Computed values

* δ-tungsten mononitride [P-6m2], +2.25% shear strain between [0001] and [1-100]: HISS (remark: without LO-TO splitting) highest zone-center phonon 539 cm-1
* ScAgGaSn [Pmmm]: HSE (remark: without LO-TO splitting) highest zone-center phonon 236 cm-1
* NbRuCuAl [F-43m]: LDA lowest optical phonon at the zone centre (negative if imaginary) 128.1 cm⁻¹
* hexagonal CsMgCl3 [P63/mmc]: DD-r²SCANH computed band gap 8.64 eV [experiment: band gap 8.5 eV]
* Li3Lu2ScPt3Pb3 [Imm2]: r²SCAN formation energy -0.81 eV/atom
* ZrSSe [P2_1/m], -0.75% biaxial strain in the (100) plane: r²SCAN+D3(BJ) computed band gap 0.81 eV [experiment: unstrained ZrSSe (alloy, P-3m1): band gap 1.32 eV (optical absorption)]
* NbTiC2 [P4/mmm], on the lattice of ZrTiC2: GGA-PBEsol resistivity at 300 K 24.7 μΩ cm
* VNi6In [P4/mmm]: LDA density of states within about 0.2 eV of the Fermi level 0.303 states/eV per atom